Calculated properties

* elemental sulfur [P3_221, #154], under 3 GPa: PBE+D3(BJ) (remark: without LO-TO splitting) ω_max(Γ) 436 cm-1; vs lab value: S (orthorhombic (rhombic), Fddd) at ambient pressure: highest zone-centre phonon = 473 cm⁻¹ (polycrystal, 300 K, Raman-active Ag internal mode, Raman scattering)
* HfVNiSi2 [I-4m2, #119]: SevenNet-l3i5 (machine-learned potential) bulk modulus K 168 GPa
* PtPdNiSi6 [Imm2, #44]: optB88-vdW formation energy from the elements -0.19 eV per atom
* MgZnSeTe [Pmm2], +1% biaxial strain in the (001) plane: PET-OMat-S (machine-learned potential) wavenumber of the lowest-lying optical phonon at the Brillouin zone centre (negative if imaginary) 58.03 cm-1
* LaFe2P2 [I4/mmm], -1.6% biaxial strain in the (001) plane: r²SCAN calculated bandgap 0.00 eV; vs lab value: unstrained LaFe2P2 (I4/mmm): band gap = 0 eV (a metal, no gap)
* Sc3InAl3N7 [I4mm, #107]: GGA-PBEsol cell volume per atom 10.3 Å³/atom
* zinc-blende aluminium nitride, biaxial ε_∥ = -1.6%, (001) plane: HSE calculated direct gap E_g,dir 5.590 eV; vs lab value: AlN (F-43m): smallest direct gap = 5.93 eV (film, spectroscopic ellipsometry)
* LaH2F [P6/mmm, #191]: r²SCAN elastic stiffness c33 233.6 GPa, elastic stiffness c44 4.49 GPa
* Ga3P2Sb [P3m1, #156]: GGA-PBE (remark: doubtful: the k-mesh, or the interpolation on it, may be too coarse) G_VRH 22.73 GPa, Hill-averaged Young's modulus 60.68 GPa, elastic stiffness c11 91.55 GPa, elastic stiffness c12 61.11 GPa, elastic stiffness c13 28.09 GPa, elastic stiffness c33 133.3 GPa
* In2GaAl4P7 [Imm2, #44]: MACE-MPA-0 (machine-learned potential) (remark: without LO-TO splitting) ω_max(Γ) 430 cm-1
* TiNbGe2 [Pmm2, #25]: PET-OMat-S (machine-learned potential) (remark: doubtful: it relaxed to a cell whose proportions differ from the given one's by over 8%) cell volume per atom 16.7 Å³/atom
* strontium hydride fluoride [F-43m, #216], biaxial ε_∥ = +0.75%, (001) plane: GGA-PBE E(ε) − E(0) 0.599 meV per atom, mean in-plane normal stress in the tension-positive convention 0.748 GPa
* chalcopyrite silver selenogallate [I-42d, #122], biaxial ε_∥ = -2.4%, (001) plane: GGA-PBE E(ε) − E(0) 5.243 meV per atom, mean in-plane normal stress in the tension-positive convention -1.329 GPa
* titanium nickelide [P-6m2, #187]: GGA-PBEsol density 6.752 g/cm^3, mean nearest-neighbor separation 2.563 Å, length of lattice vector a 2.739 Å, unit cell dimension c 4.035 Å, average of the 12 shortest interatomic distances from the Ni site 2.651 Å; vs lab value: TiNi (phase not stated): density = 6.45 g/cm³ (near-equiatomic alloy)
* tin monophosphide [F-43m, #216]: r²SCAN DOS within ~0.2 eV of E_F 0.987 states/eV per atom, ⟨v_F⟩ 4.822 10⁵ m/s
* YGa2N3 [P-3m1, #164]: GGA-PBE (remark: doubtful) reciprocal of the direction-averaged inverse hole effective mass 0.686 m₀
* Ga2PAs [Pmc2_1, #26], ε_[010] = +3.6%, uniaxial: GFN1-xTB (tight binding) E(ε) − E(0) 8.316 meV per atom, tension-positive uniaxial stress 3.192 GPa
* nickel trialuminide [R-3m, #166], ε_[0001] = +0.75%, uniaxial: GGA-PBE DOS within ~0.2 eV of E_F 0.330 states/eV per atom, ⟨v_F⟩ 6.598 10⁵ m/s, E(ε) − E(0) 0.379 meV per atom, tension-positive uniaxial stress 1.123 GPa
* gallium mononitride [P6_3/mmc, #194]: WC cell volume per atom 9.9 Å³/atom; vs lab value: GaN (P63mc): volume = 11.52 Å³/atom (diffraction)
* ZrSi [Cmmm], on the lattice of TiSi: WC wavenumber of the lowest-lying optical phonon at the Brillouin zone centre (negative if imaginary) 186.8 cm-1
* Ru2Co2Cu3Al7 [P4mm, #99], biaxial ε_∥ = +0.8%, (001) plane: GGA-PBE length of lattice vector a 2.991 Å, unit cell dimension c 20.41 Å, density 6.361 g/cm^3, mean nearest-neighbor separation 2.544 Å, shortest Ru nearest-neighbour distance 2.522 Å, maximum first-shell bond length around ruthenium 2.991 Å
* SnSiO4 [Cmmm, #65], at the lattice parameters of TiSiO4: GGA-PBEsol wavenumber of the lowest-lying optical phonon at the Brillouin zone centre (negative if imaginary) -37.86 cm-1
* Na3Li3MnO4 [P63mc]: r²SCAN net spin moment 0.46 μ_B/atom
* MgCdZnSe3 [P3m1]: MACE-MPA-0+D3(BJ) (machine-learned potential) elastic stiffness c44 13.08 GPa, Poisson's ratio from the Hill-averaged bulk and shear moduli 0.357, longitudinal wave velocity of the polycrystalline aggregate 3.934 km s⁻¹, polycrystalline transverse sound velocity 1.853 km s⁻¹, Debye temperature from elastic wave velocities 210.0 K